Simulation summary

1. ilmenite-type NiMnO3 [R-3, #148], (0001) slab: r²SCAN ionization energy 5.39 eV
2. Na4Ge2Se5 [P-1, #2]: r2SCAN+rVV10 bulk modulus 27 GPa
3. CaMgGa3 [I-4m2, #119]: r²SCAN shear modulus 41 GPa, Young's modulus 100 GPa
4. Sc2Mn3Si [P6_3/mmc, #194]: r²SCAN volume 16.1 Å³/atom
5. ordered Mg0.25Zn0.75S [P-43m, #215]: r²SCAN electronic permittivity by r2SCAN 4.97
6. NaPd2S3 [P-3m1], (0001) surface: RPBE (remark: relaxed again to a volume 9% larger than its try's) adsorption energy of O by RPBE 1.285 eV, adsorption energy of OOH by RPBE 4.24 eV, adsorption energy of O less that of OOH by RPBE -2.95 eV
7. K3GdI3Cl3 [R3, #146]: r2SCAN+rVV10 shear modulus 4 GPa, Young's modulus 12 GPa
8. CaPd3Cu2 [P6/mmm], face: (0 0 1): r²SCAN share of the equilibrium shape on {0001} 5.9 %
9. KPaO3 [Pm-3m], (110) surface: r²SCAN surface energy 1.05 J/m2
10. ordered Mg0.5Hg0.5Se [Pmn2_1, #31]: r2SCAN+rVV10 net moment 0.00 μB/atom
11. ZrGe2O6 [P-31m, #162], (10-11) slab: r²SCAN ionization energy 7.38 eV
12. CrGeSbO6 [P4_2nm, #102]: HSE06 calculated least direct gap 3.99 eV, density 6.19 g/cm³, energy above competing phases -1 meV/atom
13. Bi(TeO3)I [P2_1/c, #14]: r2SCAN+D4 volume 21.1 Å³/atom; vs observed: Bi(TeO3)I (P4/nmm): volume = 19.68 Å³/atom (293 K, diffraction)
14. lithium hexafluorostannate [P4_2/mnm, #136]: HSE06 net moment 0.00 μB/atom
15. ordered Ta0.5Nb0.5C [R-3m, #166], single ytterbium impurity atom: r²SCAN heat of solution of Yb -1.24 eV, heat of solution of Yb at saturation 0.14 eV, change of volume by one atom of Yb 4.0 Å³
16. Co3Ni5 [P2/m], (012) surface: r²SCAN (remark: on (012), next to Co and Ni) energy of H2S's fragments side by side in r2SCAN -2.66 eV